{"compound": "KEuGeS4", "space_group": "P2_1, No. 4", "method": "LAK", "lattice constant a [Å]": 6.756, "lattice constant b [Å]": 6.840, "length of lattice vector c [Å]": 8.523, "interaxial angle β [°]": 107.06}
{"compound": "Mg2Cu", "space_group": "Fddd, No. 70", "method": "SCAN", "mean atomic volume [Å3/atom]": 17.5, "experimental value": "volume = 18.22 Å³/atom (diffraction)"}
{"compound": "L12 YPd3", "space_group": "Pm-3m", "method": "r2SCANh", "mean atomic volume [Å3/atom]": 17.1, "experimental value": "volume = 16.74 Å³/atom (diffraction)"}
{"compound": "Na2Te", "space_group": "Fm-3m", "method": "PBE", "lattice constant a [Å]": 7.333, "experimental value": "a = 7.31 Å (fluorite, X-ray diffraction)"}
{"compound": "Na3WO4Cl", "space_group": "P4/nmm, No. 129", "method": "BLYP", "theoretical minimum direct energy gap [eV]": 4.58}
{"compound": "ottemannite Sn2S3", "method": "PET-OMat (a learned potential that was trained on PBE), at its own relaxed structure and not DFT's", "mean atomic volume [Å3/atom]": 25.4, "experimental value": "volume = 23.34 Å³/atom (diffraction)"}
{"compound": "alpha-Cd3As2", "space_group": "I4_1/acd, No. 142", "method": "rVV10", "mean atomic volume [Å3/atom]": 27.3, "experimental value": "volume = 25.36 Å³/atom (100 K, diffraction)"}
{"compound": "RuO2", "space_group": "P4_2/mnm, No. 136", "method": "BLYP", "mean atomic volume [Å3/atom]": 11.0, "experimental value": "volume = 10.46 Å³/atom (diffraction)"}
{"compound": "Ca4GdO(BO3)3", "space_group": "Cm, No. 8", "method": "r2SCAN+rVV10", "c33 [GPa]": 170, "c44 [GPa]": 27.1, "c66 [GPa]": 53.0}
{"compound": "Co4Nb2O9", "space_group": "P-3c1, No. 165", "method": "LDA", "mean atomic volume [Å3/atom]": 9.3, "experimental value": "volume = 10.93 Å³/atom (297 K, diffraction)"}
{"compound": "SiP2O7", "space_group": "Pa-3, No. 205", "method": "RPBE", "remark": "the highest of several", "LO phonon frequency at Γ [1/cm]": 1271}
{"compound": "zinc-blende ZnS", "space_group": "F-43m", "method": "RPBE", "ε_s": 9.7, "experimental value": "static permittivity = 8.9 (300 K, oscillator fit to infrared reflectivity)"}
{"compound": "tetragonal SrMoO4", "method": "revPBE+D3", "remark": "without LO-TO splitting", "highest Γ-point phonon frequency [1/cm]": 878, "experimental value": "highest zone-centre phonon = 888 cm⁻¹ (spontaneous Raman)"}
{"compound": "rock-salt LiCl", "space_group": "Fm-3m, No. 225", "method": "r2SCAN", "bulk modulus [GPa]": 36, "experimental value": "bulk modulus = 28.73 GPa (rock salt, 300 K, adiabatic, ultrasonic pulse)"}
{"compound": "Ba2TiGe2O8", "space_group": "Cmm2, No. 35", "method": "PBEsol", "E_form [eV/atom]": -2.53}
{"compound": "triclinic TlSbS2", "method": "PBE+D3", "remark": "of the electrons alone, at long wavelengths", "index of refraction": 3.34, "Δn": 0.604}
{"compound": "Cs2AgBiBr6", "space_group": "Fm-3m", "method": "r2SCAN0", "E_form [eV/atom]": -1.36}
{"compound": "MgCr2O4", "space_group": "Cmcm", "method": "PBE+D3", "lattice constant a [Å]": 2.807, "lattice constant b [Å]": 9.546, "length of lattice vector c [Å]": 9.701, "experimental value": "a = 2.851, b = 9.489, c = 9.679 Å (powder, X-ray diffraction, on the paper's own axes)"}
{"compound": "hetaerolite (ZnMn2O4)", "method": "revTPSS", "E_form [eV/atom]": -1.64, "experimental value": "formation enthalpy = -1337 kJ/mol (hetaerolite, 298.15 K)"}
{"compound": "Na2Ta4O11", "space_group": "R-3c, No. 167", "method": "PBE", "E_form [eV/atom]": -2.73}
{"compound": "rock-salt HfC", "space_group": "Fm-3m", "method": "r2SCAN, corrected for spin-orbit coupling", "E_form [eV/atom]": -1.09, "experimental value": "formation enthalpy = -225.9 kJ/mol (cubic, 298 K)"}
{"compound": "CsCuS6", "space_group": "P-1, No. 2", "method": "r2SCANh", "E_form [eV/atom]": -0.42}
{"compound": "Dy-211 (BaDy2CuO5)", "method": "r2SCAN+D4", "E_form [eV/atom]": -3.06}
{"compound": "NaCaB5O6(OH)6·5H2O", "space_group": "P-1, No. 2", "method": "AM05", "bulk modulus [GPa]": 36}
{"compound": "Cd12Ge17B8O58", "space_group": "P-4, No. 81", "method": "BLYP", "mean atomic volume [Å3/atom]": 11.9, "experimental value": "volume = 11.02 Å³/atom (293 K, diffraction)"}
{"compound": "Tl2TeI6", "space_group": "P2_1/c, No. 14", "system": "on the r2SCAN+rVV10 structure", "method": "G0W0@HSE06", "theoretical minimum direct energy gap [eV]": 2.68, "experimental value": "optical gap = 1.47 eV (optical)"}
{"compound": "Ni2TiIn", "space_group": "Fm-3m", "method": "LAK", "remark": "in its own antiferromagnetic order", "total magnetic moment per atom [μB per atom]": 0.00}
{"compound": "YbAgGe", "space_group": "P-62m", "method": "revPBE", "mean atomic volume [Å3/atom]": 21.8, "experimental value": "volume = 19.81 Å³/atom (diffraction)"}
{"compound": "HgSb4S8", "space_group": "C2/c", "method": "PBE", "remark": "of the electrons alone, at long wavelengths", "index of refraction": 3.22, "Δn": 0.785}
{"compound": "Na2ZnGe2Se6", "space_group": "I4/mcm, No. 140", "method": "OFR2", "E_form [eV/atom]": -0.65}
{"compound": "periclase (MgO)", "system": "on the r2SCAN structure", "method": "HSE06 with spin-orbit coupling", "theoretical VBM–CBM gap [eV]": 6.53, "experimental value": "band gap = 7.8 eV (magnesia)"}
{"compound": "cubic perovskite TlMnCl3", "space_group": "Pm-3m, No. 221", "method": "HSEsol", "lattice constant a [Å]": 4.963, "experimental value": "a = 5.02 Å (G0, cubic perovskite, 330 K)"}